Simulation summary

AlIn<sub>3</sub>As<sub>3</sub>Sb (space group Pmm2) (at 1 GPa) was studied in N12-SX, where its calculated E<sub>g</sub> equals 0.67 eV.
Y2Fe2Ga (space group Immm) was studied in hybrid DFT (HSE06), where its calculated E<sub>g</sub> equals 0.00 eV.
Within DFT (r2SCAN), LiRu (space group P-6m2) is found to have a calculated E<sub>g</sub> of 0.00 eV.
Within sX-LDA, the rubidium cesium niobium oxide Rb<sub>2</sub>CsNbO<sub>4</sub> (space group I-42m) is found to have a calculated E<sub>g</sub> of 4.67 eV.
GeIBr<sub>2</sub> (space group C2/m) (at 6 GPa) was studied in r²SCAN+D3(BJ), where its calculated E<sub>g</sub> equals 2.03 eV.
Within hybrid DFT (HSE06), AuBSe<sub>2</sub> (space group I-42d) is found to have a calculated E<sub>g</sub> of 1.58 eV.
As measured, unstrained InN (zincblende, F-43m) has a band gap of 0.61 eV (direct). Within HSEsol, cubic indium nitride (-1% strain applied along the [110] axis) is found to have a calculated E<sub>g</sub> of 0.39 eV.
Experimentally, MgSiN2 (Pna21) at ambient pressure has a band gap of 5.6 eV (X-ray emission and absorption). chalcopyrite magnesium silicon nitride (at 20 GPa) was studied in TASK, where its calculated E<sub>g</sub> equals 5.04 eV.
MgHg3SeSTe2 (space group Pm) was studied in HSEsol, where its calculated E<sub>g</sub> equals 0.38 eV.
When unstrained BP (zinc blende, F-43m) is measured, the band gap is 2.0 eV. Within r²SCANh, zinc-blende BP (space group F-43m) (-1.2% uniaxial strain along [001]) is found to have a calculated E<sub>g</sub> of 1.72 eV.
Within hybrid DFT (HSE06), silver orthotellurate (space group R-3) is found to have a calculated E<sub>g</sub> of 1.21 eV.
the strontium calcium fluoride SrCa<sub>2</sub>F<sub>6</sub> (space group P-31m) (+1.6% (0001) biaxial strain) was studied in hybrid DFT (HSE06), where its calculated E<sub>g</sub> equals 8.66 eV.
Experiment gives In3PAs2 (alloy, F-43m) a band gap of 0.7 eV (0 K, transmission edge and photoluminescence). Within hybrid DFT (HSE06), In<sub>3</sub>PAs<sub>2</sub> (space group Imm2) is found to have a calculated E<sub>g</sub> of 0.69 eV.
the lead nickel nitride Pb<sub>2</sub>NiN<sub>2</sub> (space group I4/mmm) (with the lattice vectors of Ca<sub>2</sub>NiN<sub>2</sub>) was studied in hybrid DFT (HSE06), where its calculated E<sub>g</sub> equals 0.00 eV.
AlB<sub>4</sub>N<sub>5</sub> (space group I-4m2) (-1% strain applied along the [110] axis) was studied in hybrid DFT (HSE06), where its calculated E<sub>g</sub> equals 4.53 eV.
K2Li2PbO4 (space group C2/m) was studied in hybrid DFT (HSE06), where its calculated E<sub>g</sub> equals 3.11 eV.
Within r²SCANh, Ag2CdGeS2Se2 (space group Fmm2) is found to have a calculated E<sub>g</sub> of 1.09 eV.
Within PBEsol+SOC, the Mg-Zr-Co compound MgZrCo<sub>4</sub> (space group F-43m) is found to have a calculated E<sub>g</sub> of 0.00 eV.
In the lab, unstrained AgInO2 (α, delafossite, R-3m) shows a band gap of 1.92 eV. delafossite silver indium oxide (-3% strain along the [11-20] axis, no transverse cell relaxation) was studied in DFT (r2SCAN), where its calculated E<sub>g</sub> equals 0.74 eV.
Within hybrid DFT (HSE06), the hafnium silicide Hf<sub>3</sub>Si<sub>2</sub> (space group P4/mbm) (-0.5% (001) biaxial strain) is found to have a calculated E<sub>g</sub> of 0.00 eV.
AuK<sub>2</sub>BrCl<sub>3</sub> (space group Amm2) was studied in HSEsol (remark: doubtful: a missing or small moment may come from starting with too little spin, or none), where its calculated E<sub>g</sub> equals 0.00 eV.
Experimentally, unstrained Lu2Si2O7 (C2/m) has an optical gap of 7.15 eV (10 K, exciton peak in synchrotron VUV luminescence excitation). beta-lutetium pyrosilicate (+3% (100) biaxial strain) was studied in hybrid DFT (HSE06), where its calculated E<sub>g</sub> equals 6.41 eV.
When unstrained Rb2SnCl6 (Fm-3m) is measured, the optical gap is 4.42 eV (powder, diffuse reflectance). Within hybrid DFT (HSE06), vacancy-ordered double perovskite rubidium hexachlorostannate (-2% strain applied along the [001] axis) is found to have a calculated E<sub>g</sub> of 3.85 eV.
Within DFT (LDA), Ge<sub>2</sub>C (space group I4<sub>1</sub>/amd) is found to have a calculated E<sub>g</sub> of 0.00 eV.
Within DFT (LDA), ScTaIr2 (space group Pm) is found to have a calculated E<sub>g</sub> of 0.00 eV.
WC-type tungsten mononitride (under biaxial strain of +2% in the (10-10) plane, other dimensions fixed) was studied in hybrid DFT (HSE06), where its calculated E<sub>g</sub> equals 0.00 eV.
In experiments on NiB (Cmcm), the band gap is 0 eV (metallic, no gap). Within optB88-vdW, NiB (space group P63/mmc) is found to have a calculated E<sub>g</sub> of 0.00 eV.
Within hybrid DFT (HSE06), CoRh3O8 (space group R-3m) is found to have a calculated E<sub>g</sub> of 0.00 eV.
Y2TiNbSi2 (space group P-4m2) was studied in r²SCAN+D3(BJ)-ATM, where its calculated E<sub>g</sub> equals 0.00 eV.
V<sub>2</sub>Ag<sub>2</sub>MgBaO<sub>8</sub> (space group P-3) (+1.5% strain applied along the [1-100] axis) was studied in hybrid DFT (HSE06), where its calculated E<sub>g</sub> equals 4.33 eV.
Within hybrid DFT (HSE06), PtMnS4 (space group P2/m) (remark: not the ground state) is found to have a calculated E<sub>g</sub> of 0.27 eV.
Ag2Se3Mo3O16 (space group C2) was studied in GW (G0W0 from r²SCAN), where its calculated E<sub>g</sub> equals 4.19 eV.